crystal, symmetry, system, measured, method, remark, result
MgAgAs-type hafnium nickel tin, -, -, a = 6.076 Å (laboratory powder XRD), revPBE, -, unit cell dimension a 6.158 Å
rock-salt TmTe, Fm-3m, 4f electrons in the valence, a = 6.36 Å, RPBE, -, unit cell dimension a 6.399 Å
CsCl-type RuGa, -, -, a = 3.01 Å (CsCl type), r2SCAN, -, unit cell dimension a 3.002 Å
Ru2VSi, Fm-3m, -, -, optB86b-vdW, -, unit cell dimension a 5.905 Å
scheelite hafnium germanate, -, -, "a = 4.85, c = 10.5 Å (scheelite)", r2SCAN+D4, -, unit cell dimension a 4.847 Å; unit-cell parameter c 10.494 Å
hematite (ferric oxide), -, -, "a = 5.042, c = 13.787 Å (295 K, powder XRD)", PBE0, -, unit cell dimension a 5.028 Å; unit-cell parameter c 13.746 Å
ottemannite tin sesquisulfide, -, -, "a = 8.864, b = 3.747, c = 14.02 Å (diffraction, on the paper's own axes)", r2SCAN, -, unit cell dimension a 9.184 Å; b lattice parameter 3.759 Å; unit-cell parameter c 14.419 Å
SrFe12O19, P63/mmc, -, "a = 5.864, c = 23.03 Å (M-type hexagonal ferrite)", r2SCANh, -, unit cell dimension a 5.865 Å; unit-cell parameter c 22.954 Å
CsCl-type ScAg, -, -, "a = 3.412 Å (CsCl type, 298 K)", revPBE, -, unit cell dimension a 3.467 Å
InSb2Se4Br, "C2/m, No. 12", -, "a = 20.772, b = 4.002, c = 11.939 Å (293 K, X-ray diffraction, on the paper's own axes)", PBE, -, unit cell dimension a 21.611 Å; b lattice parameter 4.061 Å; angle between the a and c axes 120.50 °
Sr4V2O4(Se2O5)(SeO3)4, "Fdd2, No. 43", -, "a = 12.158, b = 25.161, c = 12.859 Å (296 K, diffraction, on the paper's own axes)", rVV10, -, unit cell dimension a 12.257 Å; b lattice parameter 25.229 Å; unit-cell parameter c 12.846 Å
Ba3Tb2P4S16, "Pbcn, No. 60", -, "a = 19.113, b = 10.261, c = 12.616 Å (293 K, diffraction, on the paper's own axes)", r2SCAN, -, unit cell dimension a 19.290 Å; b lattice parameter 10.357 Å
BaCoF4, "Cmc21, No. 36", -, a = 4.21 Å (on the paper's own axes), r2SCAN+rVV10, -, unit cell dimension a 4.201 Å; b lattice parameter 14.301 Å; unit-cell parameter c 5.789 Å
half-Heusler MnIrSn, -, -, a = 6.182 Å (diffraction), PBE+D3, -, unit cell dimension a 6.086 Å
cerium tritelluride, "Cmcm, No. 63", -, "b = 26.02 Å (single crystal, X-ray diffraction, on the paper's own axes)", MS2, -, unit cell dimension a 4.350 Å; b lattice parameter 26.206 Å; unit-cell parameter c 4.375 Å
La3Si2, "P4/mbm, No. 127", -, "a = 7.87, c = 4.5 Å", HSE06+D3, -, unit cell dimension a 7.794 Å; unit-cell parameter c 4.356 Å
LaTe3, Cmcm, -, "a = 4.405, c = 4.42 Å (on the paper's own axes)", revTPSS, -, unit cell dimension a 4.395 Å; b lattice parameter 26.544 Å; unit-cell parameter c 4.396 Å
rhombohedral potassium iodate, "R3m, No. 160", -, -, HSE06, -, unit cell dimension a 6.283 Å; unit-cell parameter c 8.097 Å
barium-I, -, -, a = 5.02 Å (bcc), rev-vdW-DF2, -, unit cell dimension a 4.911 Å
beta-K2SO4-type thallium selenate, -, -, "a = 7.939, b = 6.084, c = 10.965 Å (diffraction, on the paper's own axes)", AM05, it relaxed far from the starting structure, unit cell dimension a 8.045 Å; b lattice parameter 5.871 Å; unit-cell parameter c 11.697 Å
Mg2Cu, "Fddd, No. 70", -, "a = 5.29, c = 18.33 Å (on the paper's own axes)", AM05, -, unit cell dimension a 5.230 Å; b lattice parameter 8.928 Å; unit-cell parameter c 18.206 Å
Na2Ga2GeS6, "Fdd2, No. 43", -, "a = 12.405, b = 22.73, c = 7.274 Å (293 K, diffraction, on the paper's own axes)", AM05, -, unit cell dimension a 12.540 Å; b lattice parameter 22.700 Å; unit-cell parameter c 7.446 Å
cesium hydroxide, "Cmc21, No. 36", -, -, PBE, -, unit cell dimension a 4.448 Å; b lattice parameter 11.759 Å; unit-cell parameter c 4.552 Å
calcite-type FeBO3, R-3c, -, "a = 4.628, c = 14.488 Å (calcite type, 298 K, X-ray powder diffraction)", PBE0, -, unit cell dimension a 4.618 Å; unit-cell parameter c 14.525 Å
Pb2Nb2O3(SeO3)4, "C2/c, No. 15", -, -, PBEsol, -, unit cell dimension a 26.669 Å; b lattice parameter 7.023 Å; unit-cell parameter c 7.656 Å; angle between the a and c axes 94.04 °
D024 HfPd3, P63/mmc, -, "a = 5.595, c = 9.192 Å (diffraction)", r2SCAN+D4, -, unit cell dimension a 5.609 Å; unit-cell parameter c 9.208 Å
nickel niobate, "Pbcn, No. 60", -, "a = 14.032, b = 5.687, c = 5.033 Å (diffraction, on the paper's own axes)", r2SCANh, -, unit cell dimension a 14.033 Å; b lattice parameter 5.678 Å; unit-cell parameter c 5.004 Å
magnesium chromite, "Fd-3m, No. 227", -, a = 8.328 Å (X-ray powder diffraction), r2SCAN+D4, -, unit cell dimension a 8.416 Å
Nd2Ti2O7, P21, -, "a = 7.67, b = 5.46, c = 12.99 Å (on the paper's own axes)", revPBE, -, unit cell dimension a 7.713 Å; b lattice parameter 5.571 Å; unit-cell parameter c 13.481 Å; angle between the a and c axes 98.34 °
CeRhAs, "Pnma, No. 62", -, "a = 7.535, b = 4.308, c = 7.365 Å (diffraction, on the paper's own axes)", revPBE+D3, -, unit cell dimension a 6.954 Å; b lattice parameter 4.329 Å; unit-cell parameter c 7.417 Å
indium niobate, "P2/c, No. 13", -, "a = 4.836, b = 5.771, c = 5.144 Å (powder X-ray diffraction, on the paper's own axes)", MS2, -, unit cell dimension a 4.859 Å; b lattice parameter 5.802 Å; unit-cell parameter c 5.143 Å; angle between the a and c axes 90.94 °
ferruccite (sodium tetrafluoroborate), -, -, "a = 6.837, b = 6.262, c = 6.792 Å (diffraction, on the paper's own axes)", r2SCAN, -, unit cell dimension a 6.786 Å; b lattice parameter 6.091 Å; unit-cell parameter c 6.785 Å